First-principles data

Task: estimate the GGA-PBEsol result for CdZnTeSe (No. 25).
Answer: volume 28.5 Å^3/atom

Task: estimate the Buckingham (force field) result for the (001) TiO2-II surface (7.3 Å film).
Answer: surface energy 1.89 J/m²
In experiments on TiO2 (rutile, P42/mnm), the mean surface energy is 2.2 J/m² (surface enthalpy).

Q: What does r²SCAN give for Ag substituting for Cu in Cu2TlTe2 (I4/mmm) (1 in 10)?
A: The ΔE_sub is 0.18 eV.

Q: What does GGA-PBE give for the (11-20) surface plane of greenockite (CdS) (8.3 Å film)?
A: The E_vac − E_CBM is 4.22 eV.
When CdS (P63mc) is measured, the electron affinity is 4.8 eV (single crystal, photoemission).

Task: estimate the HSE result for a (010) film of SrCl2 (about 13 Å thick, with Br for the outermost Cl).
Answer: computed minimum direct energy gap 5.870 eV

Task: estimate the GGA-PBEsol result for an aluminum-for-scandium substitution in InSc2N3 (No. 71) (1 in 10).
Answer: lattice constant a 3.198 Å, b 4.506 Å, c-axis lattice parameter 9.528 Å, mean dopant-site bond length (CN = 6) 2.153 Å and ΔV/V (per-atom volumes) -1.448 %

Task: estimate the GGA-PBEsol result for the (001) surface of BiSb (P2/m) (6.4 Å film).
Answer: mean nearest-neighbour (NN) spacing 2.896 Å, height difference between the highest and lowest nuclei in the film 2.961 Å and shortest interatomic distance 2.816 Å

Q: What does r²SCAN give for Sn4Ge10SiC (No. 6)?
A: The DOS near EF (about ±0.4 eV) is 0.130 states/eV per atom.